Task: estimate the DFT-PBEsol result for SrAgNiAs2 (space group I-4m2) (+2% biaxial strain in the (001) plane).
Answer: density of states within about 0.2 eV of the Fermi level 0.356 states/eV per atom, energy relative to the unstrained cell 4.396 meV/atom and mean in-plane stress, positive in tension 1.957 GPa

Q: What does DFT-PBEsol give for ordered In₀.₇₅Ga₀.₂₅Te (space group I422) (+1.5% (001) biaxial strain)?
A: The energy relative to the unstrained cell is 1.976 meV/atom and the mean in-plane stress, positive in tension is 0.728 GPa.

Task: estimate the DFT-PBE result for CoFe (space group Pm3̄m).
Answer: density of states within about 0.2 eV of the Fermi level 0.713 states/eV per atom, spin polarisation near the Fermi level -63.28 % and largest spin moment on one atom 2.718 μB
Measurements on CoFe (Pm-3m) find an ordered moment of 2.9 μB (for Fe).

Task: estimate the DFT (LDA) result for Ag₃Al₃CuPt (space group P4mm).
Answer: density of states within about 0.2 eV of the Fermi level 0.286 states/eV per atom

Task: estimate the DFT-PBE result for Ag₂BaTe₄Zr (space group Cmm2) (under uniaxial strain of +3% in the [100] direction, other dimensions fixed) (remark: without LO-TO splitting).
Answer: highest zone-center phonon frequency 227 cm-1

Q: What does rev-vdW-DF2 give for h-BN (space group P6₃/mmc) (-2.25% (0001) biaxial strain)?
A: The computed smallest direct gap is 3.697 eV.
In experiments on BN (hexagonal (h-BN), P63/mmc), the smallest direct gap is 6.45 eV (film, doped, 300 K, photocurrent excitation spectroscopy).

Q: What does DFT (LDA) give for O₈Ti₃W (space group C2/m) (+2% (001) biaxial strain) (remark: doubtful)?
A: The volume is 10 Å³/atom.

Task: estimate the MACE-MPA-0 (machine-learned potential) result for La2PbSnO6 (space group I4/m).
Answer: lowest optical phonon at the zone centre (negative if imaginary) -218.2 cm⁻¹

Task: estimate the DFT (LDA) result for Sr2BiTaO6 (space group Pmm2) (on the lattice of Ca2BiTaO6).
Answer: mean electron effective mass 3.44 m_e

Task: estimate the DFT-PBEsol result for Co₂Ge₂PdRu (space group P6̄m2) (at 5 GPa).
Answer: net magnetic moment 0.3 μB/atom

Q: What does PBEsol+D3(BJ) give for InGaN2 (space group P3m1) (remark: without LO-TO splitting)?
A: The highest zone-center phonon frequency is 665 cm-1.

Q: What does DFT-PBEsol give for ordered Ba₂Zr₀.₅Ti₀.₅SnO₆ (space group I4/mmm) (remark: doubtful)?
A: The hole mass (harmonic mean over directions) is 1.219 m_e.